First-principles data

Hf₂Sc₃NaCs₂S₁₀ (Cm, no. 8)
functional: r²SCAN+rVV10
wavenumber of the lowest optical phonon at the Γ point: 43 cm^-1
highest optical phonon frequency for q → 0 including the nonanalytic term: 370 cm^-1

PbTl₂Sb (P4/nmm, no. 129)
functional: r²SCAN, quasi-harmonic to first order
r2SCAN-calculated average linear thermal expansivity at room temperature: 32.9 ×10⁻⁶ K⁻¹
average Grüneisen parameter at room temperature (r2SCAN): 2.37
isochoric temperature derivative of pressure at room temperature from r2SCAN: 3.19 MPa/K

SnRuTh (Pnma, no. 62)
functional: r2SCAN
ρ: 10.96 g/cm3
E_compound − E_competing phases: 90 meV/atom
cohesion energy: 5.75 eV per atom
N(E_F): 0.35 per eV per atom

Al₈W₂Ti (C2/m, no. 12)
functional: PBE
average volume per atom: 15.4 Å3/atom

ZnKP (P6̄m2, no. 187)
functional: r2SCAN
average volume per atom: 24.3 Å3/atom
measured: ZnKP (P63/mmc): volume = 24.48 Å³/atom (diffraction)

CaHI (P4/nmm)
functional: strained cells' stresses (r²SCAN+rVV10)
P-wave modulus (AMSET input): 48 GPa

elpasolite-type K2NaGaF6 (Fm-3m)
functional: HSE06
calculated bandgap energy: 8.83 eV

skutterudite Rh₂Ge₃Se₃
functional: r²SCAN+rVV10
ρ: 7.00 g/cm3
E_compound − E_competing phases: -49 meV/atom
cohesion energy: 4.55 eV per atom
measured: RhGe1.5Se1.5 (alloy, trigonal, R-3): density = 7.04 g/cm³ (calculated from X-ray cell)

LaC₈ (P6/mmm, no. 191)
functional: r2SCAN
ΔE_f: -0.08 eV per atom

Si2TeO7 (P-1)
functional: r²SCAN+rVV10
ρ: 3.84 g/cm3
E_compound − E_competing phases: 40 meV/atom
cohesion energy: 5.41 eV per atom

Li₂PoCl₆ (P3̄1m, no. 162)
functional: r2SCAN
ΔE_f: -1.38 eV per atom

Ca₄NaB₃O₉ (Pm, no. 6)
functional: a learned potential, harmonic, on a structure that the potential relaxed and DFT didn't
lowest Γ-point optical phonon frequency from a machine-learned potential (negative if imaginary): 60 cm^-1
ω_max(Γ) (MLIP, no LO-TO splitting): 1380 cm^-1
minimum phonon frequency over cell-doubling q-points with a machine-learned interatomic potential (negative values denote imaginary frequencies): 46 cm^-1
frequency of the most unstable phonon mode with a machine-learned interatomic potential (negative, or 0 if all modes are stable): 0 cm^-1
highest phonon frequency from a machine-learned interatomic potential: 1404 cm^-1
average phonon frequency from a machine-learning interatomic potential: 473 cm^-1